anisotropic Eliashberg theory in PBEsol gives MgZn2-type Tc$_{2}$Sc a T$_{c}$ obtained by solving the anisotropic Eliashberg equations of 19.7 K. In the lab, it shows a superconducting temperature of 10.9 K.
anisotropic Eliashberg theory in PBEsol gives Nb2Mo2C3 (C2/m) a T$_{c}$ obtained by solving the anisotropic Eliashberg equations of 6.1 K.
anisotropic Eliashberg theory in PBEsol predicts that MgLiNa$_{2}$B$_{6}$C$_{6}$ (P312) has a T$_{c}$ obtained by solving the anisotropic Eliashberg equations of 33.2 K.
anisotropic Eliashberg theory in PBEsol gives Pd$_{2}$SrGe (R$\bar{3}$m) a T$_{c}$ obtained by solving the anisotropic Eliashberg equations of 0.9 K.
anisotropic Eliashberg theory in PBEsol gives Pb$_{2}$Hg$_{2}$ThRa (P$\bar{6}$m2) a T$_{c}$ obtained by solving the anisotropic Eliashberg equations of 0.0 K.
anisotropic Eliashberg theory in PBEsol predicts that PdBi2 (I4/mmm) has a T$_{c}$ obtained by solving the anisotropic Eliashberg equations of 2.9 K. Experimentally, it has a superconducting temperature of 4.9 K (β, single crystal).
anisotropic Eliashberg theory in PBEsol gives Mg$_{2}$YLa$_{2}$ (I4/mmm) a T$_{c}$ obtained by solving the anisotropic Eliashberg equations of 3.7 K.
anisotropic Eliashberg theory in PBEsol gives rock-salt scandium monoselenide (Fm$\bar{3}$m) a T$_{c}$ obtained by solving the anisotropic Eliashberg equations of 7.9 K.
anisotropic Eliashberg theory in PBEsol predicts that YPd2Sn (Fm-3m) has a T$_{c}$ obtained by solving the anisotropic Eliashberg equations of 5.2 K. Experimentally, YPd2Sn (Fm-3m) has a superconducting temperature of 4.92 K (D0_3 (BiF3 type)).
anisotropic Eliashberg theory in PBEsol predicts that Zn$_{9}$CaSi$_{2}$ (I4$_{1}$/amd) has a T$_{c}$ obtained by solving the anisotropic Eliashberg equations of 2.9 K.
anisotropic Eliashberg theory in PBEsol predicts that Be$_{3}$CoV$_{3}$B$_{2}$ (P$\bar{6}$2m) has a T$_{c}$ obtained by solving the anisotropic Eliashberg equations of 4.7 K.
anisotropic Eliashberg theory in PBEsol gives Ca1 N2 Nb1 (R-3m) a T$_{c}$ obtained by solving the anisotropic Eliashberg equations of 19.7 K.
anisotropic Eliashberg theory in PBEsol predicts that Pb$_{2}$GaIn (P2/c) has a T$_{c}$ obtained by solving the anisotropic Eliashberg equations of 5.0 K.
anisotropic Eliashberg theory in PBEsol predicts that Ga$_{2}$InLi (P4/mmm) has a T$_{c}$ obtained by solving the anisotropic Eliashberg equations of 4.5 K.
anisotropic Eliashberg theory in PBEsol predicts that Nb$_{2}$ZrC$_{3}$ (P$\bar{3}$m1) has a T$_{c}$ obtained by solving the anisotropic Eliashberg equations of 6.4 K.
anisotropic Eliashberg theory in PBEsol predicts that Zn$_{5}$V$_{3}$Nb$_{2}$Ti$_{2}$ (P$\bar{6}$m2) has a T$_{c}$ obtained by solving the anisotropic Eliashberg equations of 0.9 K.
anisotropic Eliashberg theory in PBEsol predicts that InTi$_{2}$O (P6$_{3}$/mmc) has a T$_{c}$ obtained by solving the anisotropic Eliashberg equations of 17.2 K.
anisotropic Eliashberg theory in PBEsol gives Mg$_{2}$LaLi (F$\bar{4}$3m) a T$_{c}$ obtained by solving the anisotropic Eliashberg equations of 0.0 K.
anisotropic Eliashberg theory in PBEsol gives MoVTi$_{3}$C$_{5}$ (R3m) a T$_{c}$ obtained by solving the anisotropic Eliashberg equations of 4.3 K.
anisotropic Eliashberg theory in PBEsol gives W2Tc5Ge2 (I4/mmm) a T$_{c}$ obtained by solving the anisotropic Eliashberg equations of 8.3 K.
anisotropic Eliashberg theory in PBEsol gives In$_{3}$S$_{4}$ (C2/m) a T$_{c}$ obtained by solving the anisotropic Eliashberg equations of 0.7 K.
anisotropic Eliashberg theory in PBEsol predicts that NiTc$_{9}$ (Amm2) has a T$_{c}$ obtained by solving the anisotropic Eliashberg equations of 10.2 K.
anisotropic Eliashberg theory in PBEsol predicts that Pd$_{2}$Li$_{2}$H$_{3}$ (Cmmm) has a T$_{c}$ obtained by solving the anisotropic Eliashberg equations of 3.6 K.
anisotropic Eliashberg theory in PBEsol gives Ga$_{3}$Er (Pm$\bar{3}$m) a T$_{c}$ obtained by solving the anisotropic Eliashberg equations of 1.8 K.
anisotropic Eliashberg theory in PBEsol gives TcPaGe (Pnma) a T$_{c}$ obtained by solving the anisotropic Eliashberg equations of 0.3 K.
anisotropic Eliashberg theory in PBEsol gives T1-pentamolybdenum trisilicide a T$_{c}$ obtained by solving the anisotropic Eliashberg equations of 1.8 K.
anisotropic Eliashberg theory in PBEsol predicts that RuB2 (Pmmn) has a T$_{c}$ obtained by solving the anisotropic Eliashberg equations of 0.9 K. Experimentally, RuB2 (Pmmn) has a superconducting temperature of 1.5 K (by magnetic susceptibility, on a polycrystal).
anisotropic Eliashberg theory in PBEsol gives PtLi$_{3}$Ge$_{2}$ (I4$_{1}$/amd) a T$_{c}$ obtained by solving the anisotropic Eliashberg equations of 0.9 K.
anisotropic Eliashberg theory in PBEsol gives In$_{8}$CuTc$_{2}$ (P4/mmm) a T$_{c}$ obtained by solving the anisotropic Eliashberg equations of 1.9 K.
anisotropic Eliashberg theory in PBEsol gives delta-titanium mononitride a T$_{c}$ obtained by solving the anisotropic Eliashberg equations of 9.1 K. When TiN (Fm-3m) is measured, the superconducting temperature is 4.86 K.
anisotropic Eliashberg theory in PBEsol gives EuGe2-type barium disilicide a T$_{c}$ obtained by solving the anisotropic Eliashberg equations of 0.4 K. In the lab, it shows a superconducting temperature of 6.8 K (EuGe2 type, high-pressure-synthesised form).
anisotropic Eliashberg theory in PBEsol gives MoTi$_{2}$C$_{2}$N (P6$_{3}$/mmc) a T$_{c}$ obtained by solving the anisotropic Eliashberg equations of 15.2 K.